{"formula": "Rb₃Cu₂MgF₉", "sg": "Cmcm, No. 63", "xc": "r2SCAN meta-GGA", "cell volume per atom [Å^3/atom]": 13.8}
{"formula": "Ge₂As₂TeSe₄", "sg": "P3̄m1, No. 164", "xc": "HSE06+D3", "cell volume per atom [Å^3/atom]": 22.1}
{"formula": "YN (yttrium(III) nitride)", "sg": "P6₃/mmc, No. 194", "xc": "HSE06 hybrid DFT", "cell volume per atom [Å^3/atom]": 14.4, "expt.": "YN (Fm-3m): volume 14.65 Å³/atom (diffraction)"}
{"formula": "TiO₂ (titanium(IV) oxide)", "sg": "Fd3̄m, No. 227", "xc": "r2SCAN meta-GGA", "cell volume per atom [Å^3/atom]": 24.2, "expt.": "TiO2 (P42/mnm): volume 10.41 Å³/atom (diffraction)"}